We ran GGA-PBEsol on Au3 Co2 Fe2 Ni5 (space group Cm, no. 8) and found that its E_f is 0.07 eV/atom.

We ran TM on In3Au2Sb5 (space group C2/m) (remark: doubtful: it includes the strain energy of another functional's geometry) and found that its E_f is 0.01 eV/atom.

We ran rev-vdW-DF2 on Pd6 Te1 (space group R-3m, no. 166) (remark: doubtful: it includes the strain energy of another functional's geometry) and found that its E_f is -0.11 eV/atom.

When Cl8 Hg2 Pd1 Tl2 (space group C2/m, no. 12) is calculated with r2SCAN meta-GGA (remark: doubtful: it includes the strain energy of another functional's geometry), the E_f is -0.92 eV/atom.

When Ag2 Pd1 Sn4 (space group C2/m, no. 12) is calculated with vdW-DF-cx (remark: doubtful: it includes the strain energy of another functional's geometry), the E_f is -0.19 eV/atom.

We ran HSE06 hybrid DFT on Ca8BiPTe4Br2 (space group C222) and found that its E_f is -1.68 eV/atom.

When ordered SnAs0.25P0.75 (space group Pm-3m, no. 221) is calculated with GGA-PBEsol, the E_f is -0.07 eV/atom.

We ran GGA-PBEsol on Ba1 Pb1 Se6 Ta2 (space group P4/mmm, no. 123) and found that its E_f is -0.75 eV/atom.

When Sc2Ag2Cu2InSn (space group P-4m2) is calculated with GGA-PBEsol, the E_f is -0.34 eV/atom.

When HfTiCSi (space group Pm) is calculated with r2SCAN meta-GGA, the E_f is -0.81 eV/atom.

We ran PET-MAD-S 1.6 (machine-learned potential) on ZnCdHg4S2Se4 (space group Cm) and found that its E_f is -0.45 eV/atom.

When Be1 Pb1 Se4 Zn2 (space group P3m1, no. 156) is calculated with SCAN, the E_f is -0.63 eV/atom.

We ran RPA@r²SCAN on Al1 Mg2 Ni2 (space group Immm, no. 71) and found that its E_f is -0.28 eV/atom.

When Cu1 Ga2 Ta1 (space group P4/mmm, no. 123) is calculated with r2SCAN meta-GGA, the E_f is -0.20 eV/atom.

We ran GAM on Co3 Nb1 Si2 (space group P4/mmm, no. 123) (remark: doubtful: it includes the strain energy of another functional's geometry) and found that its E_f is -0.74 eV/atom.

We ran SCAN+rVV10 on Cd1 Hg2 Se6 Zn3 (space group Pmm2, no. 25) (remark: doubtful: it includes the strain energy of another functional's geometry) and found that its E_f is -0.53 eV/atom.

We ran r2SCAN meta-GGA on ordered In0.5Ga0.5P0.25Sb0.75 (space group R-3m, no. 166) and found that its E_f is -0.01 eV/atom.

We ran SG4 on rock-salt GaAs (space group Fm-3m) and found that its E_f is -0.06 eV/atom. As measured, GaAs (F-43m) has a formation enthalpy of -71 kJ/mol, or -0.37 eV/atom (298 K, thermochemical tables).

When Cu2In3Bi (space group Fmm2) is calculated with PET-OMat-S (machine-learned potential), the E_f is 0.05 eV/atom.

When C1 Ta2 (space group Pnma, no. 62) is calculated with GGA-PBEsol, the E_f is -0.65 eV/atom. In experiments on C1 Ta2 (hexagonal, P-3m1), the formation enthalpy is -213.4 kJ/mol (298 K).

We ran r²SCAN+D3(BJ) on C18H10I2N2 (space group P21/c, no. 14) and found that its E_f is -0.03 eV/atom.

We ran AM05 on Ir1 P1 Ta1 (space group Pnma, no. 62) (remark: doubtful: it includes the strain energy of another functional's geometry) and found that its E_f is -0.74 eV/atom.

We ran RPA@r²SCAN on V2MoCrN4 (space group P-6m2) and found that its E_f is -0.77 eV/atom.

When Ni3 Pt1 S6 (space group R-3, no. 148) (ordered, space group R-3, 12% unlike pairs) is calculated with PET-OMat-S (machine-learned potential), the E_f is -0.27 eV/atom.